Simulation summary

WC gives InAlO3 [R3c] a calculated direct gap Eg,dir of 2.398 eV. rev-vdW-DF2 gives Bi2TeSe [P3m1] a formation enthalpy of -0.25 eV atom⁻¹. r2SCAN gives a nanosheet of BiSbTe3 an electron effective mass of 0.11 m₀. PET-MAD-S 1.6 (machine-learned potential) gives palladium disulfide [P63/mmc] (remark: doubtful: it includes the strain energy of another functional's geometry) a formation enthalpy of 0.11 eV atom⁻¹. In the lab, PdS2 (Pbca) shows a formation enthalpy of -18.7 kcal/mol (298 K). GLLB-SC gives HZO [P-4m2] (sheared by +3.38% between the [110] and [001] axes) an electron effective mass of 1.16 m₀. MACE-MPA-0 (machine-learned potential) gives Sr3Nb2SnO9 [P4/mmm] an average volume per atom of 13.8 A^3/atom. WC gives CdZnSi2O6 [R3] a calculated direct gap Eg,dir of 3.155 eV. LDA predicts that Co3Cu3Sn2 [R-3m] (remark: doubtful: it includes the strain energy of another functional's geometry) has a formation enthalpy of 0.08 eV atom⁻¹. r2SCAN predicts that Zr4Al3C6 [P63/mmc] (+1% axial strain in the [11-20] direction) has a lattice parameter a of 3.351 angstrom, a c-axis lattice parameter of 32.98 angstrom, a calculated density of 5.331 g/cm3, a ⟨dNN⟩ of 2.168 angstrom, a smallest first-neighbour distance of aluminum of 1.939 angstrom and a maximum first-shell bond length around aluminum of 2.061 angstrom. MACE-MPA-0+D3(BJ) (machine-learned potential) predicts that Hf3ZrO8 [Pmm2] has a minimum optical phonon frequency ω_min at the Γ point (imaginary modes negative) of 66.67 cm^-1. PBE+SOC gives NaCl-type thallium iodide an average volume per atom of 44.8 A^3/atom. In the lab, TlI (Pm-3m) shows a volume of 36.99 Å³/atom (diffraction). PBE+U gives sodium ferrite [P41212] a formation enthalpy of -1.82 eV atom⁻¹. When Na2Fe2O4 (phase not stated) is measured, the formation enthalpy is -1330.5 kJ/mol (298 K). PET-OMat-S (machine-learned potential) predicts that Ba2Zr2Ge3O12 [R-3] has a minimum optical phonon frequency ω_min at the Γ point (imaginary modes negative) of 69.74 cm^-1. r2SCAN gives Si2C3 [I-4m2] (-2.4% axial strain in the [001] direction) an electron effective mass of 0.33 m₀. revPBE gives NiPdRh4S8 [F-43m] (remark: doubtful: it includes the strain energy of another functional's geometry) a formation enthalpy of -0.37 eV atom⁻¹. r2SCAN gives Pt2GeSi [Pmma] ((001) plane strained biaxially by +1%) a N(E) within ~0.2 eV of EF of 0.173 states/eV per atom and a mean in-plane stress (negative in compression) of 2.697 GPa. PBE predicts that TaNbN [P3m1] (+1% axial strain along [0001] at fixed cross-section) has a N(E) within ~0.2 eV of EF of 0.412 states/eV per atom, a mean Fermi velocity ⟨vF⟩ of 6.099 10⁵ m/s, an energy relative to the unstrained structure of 1.700 meV per atom and an applied uniaxial stress (σ > 0 for tension) of 4.005 GPa. MACE-MPA-0 (machine-learned potential) gives FeAg [P4/mmm] (in the FePt lattice) an elastic stiffness constant C44 of 110.4 GPa. LDA gives hexagonal close-packed tin (P = 3 GPa) (remark: doubtful) a mean Fermi velocity ⟨vF⟩ of 12.68 10⁵ m/s. SevenNet-l3i5 (machine-learned potential) gives ZnMn2Te4 [Fd-3m] ((110) plane strained biaxially by +0.8%) an average volume per atom of 27.6 A^3/atom. PBE gives Pb13Si3 [P3m1] a N(E) within ~0.4 eV of EF of 0.363 states/eV per atom. PET-OMAD-S (machine-learned potential) predicts that Ti2Mo2CN [I-4m2] ((100) plane strained biaxially by +1.2%) has an average volume per atom of 12.5 A^3/atom. PBE gives Ga2NP [P3m1] a calculated density of 4.744 g/cm3, a ⟨dNN⟩ of 2.089 angstrom, a lattice parameter a of 3.554 angstrom, a c-axis lattice parameter of 5.902 angstrom and an avg. 1NN shell distance (Ga site) of 2.089 angstrom. PBE gives Co4GePt [P-6m2] a magnetic moment per atom of 0.96 Bohr magnetons per atom. PET-OMAD-S (machine-learned potential) gives TaNbAsP [Imm2] an average volume per atom of 16.3 A^3/atom. PBE0 gives Cu2ScGaO4 [P-3m1] a calculated direct gap Eg,dir of 4.167 eV. LDA predicts that SnGe [P2/c] has an average volume per atom of 22.0 A^3/atom. HSE06@PBE gives Li6CdCl8 [Fm-3m] a calculated VBM–CBM gap of 5.51 eV. SCAN gives CaSrO2 [P4/mmm] (remark: doubtful: it includes the strain energy of another functional's geometry) a formation enthalpy of -3.11 eV atom⁻¹. GLLB-SC gives HfTi3O8 [Immm] (+1.5% biaxial strain in the (001) plane) a hole conductivity effective mass (directional harmonic mean) of 2.921 m₀. WC gives B2 TiZn [Pm-3m] (-0.8% biaxial strain in the (001) plane) (remark: without LO-TO splitting) a maximum zone-center phonon frequency (no LO-TO splitting) of 236 cm^-1. SevenNet-l3i5 (machine-learned potential) predicts that WMoO6 [P4/mmm] has a modulus of rigidity (Hill average) of 110.3 GPa, a modulus of elasticity (Hill average) of 280.6 GPa, an elastic stiffness constant C11 of 553.5 GPa, an elastic stiffness constant C12 of 34.20 GPa, an elastic stiffness constant C13 of 33.10 GPa and an elastic stiffness constant C33 of 541.6 GPa.